Simulation summary

We ran vdW-DF-cx on tetragonal SnWO₅ in I4mm, no. 107 and found that its theoretical bandgap energy is 1.73 eV.

When tetragonal ZnCdAl in P4mm, no. 99 (uniaxial strain ∥ [110]: -2%) is calculated with DFT-LDA, the DOS near EF (about ±0.2 eV) is 0.254 states/eV per atom, the mean carrier speed at the Fermi energy is 10.83 10⁵ m/s, the strain-induced change in total energy is 2.276 meV atom⁻¹ and the σ (uniaxial, tension positive) is -2.368 GPa.

When tetragonal MnFePt₆ in P4/mmm, no. 123 (uniaxial strain ∥ [110]: +0.5%) is calculated with DFT (PBEsol), the theoretical bandgap energy is 0.00 eV.

We ran DFT (PBE) on In2Ga3Sb5 in R3m (-2% biaxial strain in the (0001) plane) and found that its average volume per atom is 31.7 Å^3/atom.

We ran SevenNet-l3i5 (machine-learned potential) on orthorhombic NbMoAl₄ in F222, no. 22 and found that its average volume per atom is 15.8 Å^3/atom.

We ran HSE06@PBE on orthorhombic ordered Mg₀.₆Zn₀.₄S in Immm, no. 71 (uniaxial strain ∥ [010]: -3%) and found that its theoretical bandgap energy is 2.18 eV.

We ran PET-MAD-S 1.6+D3(BJ) (machine-learned potential) on triclinic V₂O₅ (vanadium(V) oxide) in P1̄, no. 2 (under biaxial strain of +3% in the (100) plane, other dimensions fixed) and found that its strain-induced change in total energy is 21.27 meV atom⁻¹ and its mean in-plane stress (negative in compression) is 8.418 GPa.

When rhombohedral La₂ScFeO₆ in R3̄, no. 148 (20 GPa) is calculated with PBE+U, the maximum local spin moment is 3.830 Bohr magnetons.

We ran MACE-MPA-0 (machine-learned potential) on tetragonal Nb₂RuAg in P4/mmm, no. 123 and found that its formation energy is 0.01 eV atom⁻¹.

We ran DFT (PBE) on a sheet of GaS (+6% uniaxial strain in its plane, at right angles to a shortest lattice vector, other dimensions held) and found that its ionization potential is 6.13 eV.

We ran r2SCAN meta-GGA on tetragonal AgZr₂ in I4/mmm, no. 139 and found that its DOS near EF (about ±0.2 eV) is 0.540 states/eV per atom and its mean carrier speed at the Fermi energy is 4.341 10⁵ m/s.

When tetragonal Ba₃Hf₂SnO₉ in P4/mmm, no. 123 is calculated with HSE06 hybrid DFT, the theoretical smallest direct gap is 4.082 eV.

We ran DFT (PBEsol) on orthorhombic ordered Mg₀.₇₅Zn₀.₂₅O in Cmmm, no. 65 (+1.2% (001) biaxial strain) and found that its strain-induced change in total energy is 2.810 meV atom⁻¹ and its mean in-plane stress (negative in compression) is 4.224 GPa.

We ran PBE0@PBE on a freestanding sheet of ordered Ga₀.₅Al₀.₅Te (biaxial strain ε∥ = -0.8%) (remark: doubtful) and found that its ionization potential is 6.15 eV.

As measured, unstrained VO (Fm-3m) has a volume of 8.57 Å³/atom (diffraction). We ran PBE+U on rhombohedral VO (vanadium monoxide) in R3̄m, no. 166 (uniaxial strain ∥ [0001]: +1%) and found that its average volume per atom is 10.5 Å^3/atom.

When cubic sodium tantalate is calculated with r2SCAN meta-GGA (remark: doubtful), the hole effective mass (harmonic mean over directions) is 1.614 m_e.

We ran WC on a freestanding sheet of ordered Hf₀.₅Zr₀.₅TeSe (biaxial strain ε∥ = +1.6%) and found that its E_vac − EF is 4.91 eV.

When monoclinic RbBiO₂ in C2/c, no. 15 is calculated with PET-OMAD-S (machine-learned potential) (remark: without LO-TO splitting), the highest Γ-point phonon frequency is 519 cm-1.

When AuScO2 in R-3m is calculated with DFT (PBE) (remark: doubtful: it includes the strain energy of another functional's geometry), the formation energy is -2.21 eV atom⁻¹.

We ran rev-vdW-DF2 on CdCoCl4 in C2/m (+2.4% biaxial strain in the (100) plane, other dimensions held) and found that its net magnetization is 0.50 μB/atom.

When a freestanding sheet of ZrSnSe₄ (keeping the TiSnSe₄ lattice) is calculated with r2SCAN meta-GGA, the E_vac − EF is 5.79 eV.

In the lab, unstrained Si3N4 (cubic spinel, Fd-3m) shows a band gap of 4.8 eV (powder, soft X-ray absorption and emission spectroscopy). We ran HSE06 hybrid DFT on beta-silicon nitride (-2.4% (0001) biaxial strain) and found that its theoretical smallest direct gap is 5.670 eV.

When Pb3Hg3Sb2WO14 in P321 is calculated with r2SCAN meta-GGA, the theoretical bandgap energy is 2.08 eV.

When thiogallate-type cadmium thioaluminate is calculated with SCAN, the conduction-band effective mass is 0.29 m_e.

When LiOsSn2O6 in Fm-3m is calculated with r2SCAN meta-GGA, the average volume per atom is 11.9 Å^3/atom.

When AgAuCuSn in P3m1 (-1% biaxial strain in the (0001) plane) is calculated with r2SCAN meta-GGA, the unit-cell parameter a is 4.180 Å, the lattice constant c is 5.146 Å, the D_calc is 10.39 g/cm³, the nearest-neighbor distance averaged over all atoms is 2.596 Å, the shortest Ag–X distance (X in the first shell) is 2.639 Å and the maximum first-shell Ag–neighbour separation r_max is 2.833 Å.

We ran DFT (PBEsol) on Zr2CN in P4/mmm (+2.25% uniaxial strain along [100]) and found that its lattice constant c is 4.593 Å, its D_calc is 6.974 g/cm³, its nearest-neighbor distance averaged over all atoms is 2.296 Å, its shortest Zr–X distance (X in the first shell) is 2.296 Å, its maximum first-shell Zr–neighbour separation r_max is 2.325 Å and its mean transverse normal strain is -0.495 %.

We ran DFT-LDA on InGa3Se3S in P3m1 (+1% biaxial strain in the (0001) plane) and found that its hole effective mass (harmonic mean over directions) is 0.174 m_e.

We ran r2SCAN meta-GGA on hexagonal K₃Co₂Nb₃O₁₂ in P6̄2m, no. 189 and found that its maximum local spin moment is 2.800 Bohr magnetons.

We ran HSE06 hybrid DFT on AuCrO2 in C2/m and found that its maximum local spin moment is 2.874 Bohr magnetons.

When ThCr2Si2-type SrPd₂Sb₂ in I4/mmm, no. 139 is calculated with DFT (PBEsol), the DOS near EF (about ±0.2 eV) is 0.373 states/eV per atom.

We ran BLYP on hexagonal Sc₂BN₃ in P6₃mc, no. 186 and found that its theoretical bandgap energy is 1.98 eV.